First-principles data

[HSE06 hybrid DFT] ZnSiAs2 [#160], -2% biaxial strain parallel to (11-20): cell volume per atom = 21.5 Å^3/atom
[DFT (PBEsol)] Cd2SiTe4 [#121]: cell volume per atom = 33.3 Å^3/atom
[DFT-LDA] In2Al2AsSb3 [#115]: cell volume per atom = 29.0 Å^3/atom
[optB88-vdW] cubic BaF2, +1.6% biaxial strain parallel to (110): cell volume per atom = 20.1 Å^3/atom [observed: unstrained BaF2 (Fm-3m): volume = 19.86 Å³/atom (diffraction)]
[optB86b-vdW] W2Mo [Fmmm]: cell volume per atom = 15.7 Å^3/atom
[DFT (PBEsol)] HfNb2CN2 [#107]: cell volume per atom = 11.1 Å^3/atom
[vdW-DF2] SrHfV2O8 [C2/m]: cell volume per atom = 16.3 Å^3/atom
[r2SCAN meta-GGA] RbFeIrAs2 [#119]: cell volume per atom = 22.0 Å^3/atom
[PET-OMAD-S (machine-learned potential)] HfPtPd2 [P4/mmm]: cell volume per atom = 15.6 Å^3/atom
[PET-OMat-S+D3(BJ) (machine-learned potential)] ceria (CeO2) [Fm-3m], +1.5% uniaxial strain along [001]: cell volume per atom = 13.5 Å^3/atom [observed: unstrained CeO2 (Fm-3m): volume = 13.18 Å³/atom (298 K, diffraction)]
[PET-OMat-S (machine-learned potential)] Sc2RhZn3 [#166]: cell volume per atom = 16.7 Å^3/atom
[HSE06 hybrid DFT] IrIn6 [#123], -2% biaxial strain parallel to (001): cell volume per atom = 23.6 Å^3/atom
[DFT (PBEsol)] BaTiMnAs2O [Pmmm]: cell volume per atom = 18.6 Å^3/atom
[DFT (PBEsol)] CuSn2 [#225]: cell volume per atom = 21.7 Å^3/atom
[r2SCAN+SOC] WMoSi4 [#123]: cell volume per atom = 13.4 Å^3/atom
[HSE06 hybrid DFT] IrGe [#62]: cell volume per atom = 15.4 Å^3/atom [observed: volume = 15.37 Å³/atom (diffraction)]
[DFT-LDA] Mg2Zn2S3Te [Amm2], -3.6% uniaxial strain along [010]: cell volume per atom = 22.1 Å^3/atom
[MS0] Mo4Al3 [I4/mmm]: cell volume per atom = 15.3 Å^3/atom
[DFT (PBEsol)] half-Heusler TiCoAs [F-43m]: cell volume per atom = 14.2 Å^3/atom
[PET-OMat-S (machine-learned potential)] SrLaIr4 [#216]: cell volume per atom = 19.4 Å^3/atom
[DFT (PBEsol)] Sr2Mg2CdAgSn4 [#21]: cell volume per atom = 26.6 Å^3/atom
[HSE06 hybrid DFT] Ga2SiO5 [Cmcm]: cell volume per atom = 10.0 Å^3/atom
[SevenNet-0 (machine-learned potential)] ThNF [#166], +1.5% biaxial strain parallel to (0001): cell volume per atom = 16.0 Å^3/atom
[r2SCAN+D4] Zn3Al [C2/m], +1% biaxial strain in the (010) plane (remark: doubtful: the k-mesh, or the interpolation on it, may be too coarse): cell volume per atom = 14.9 Å^3/atom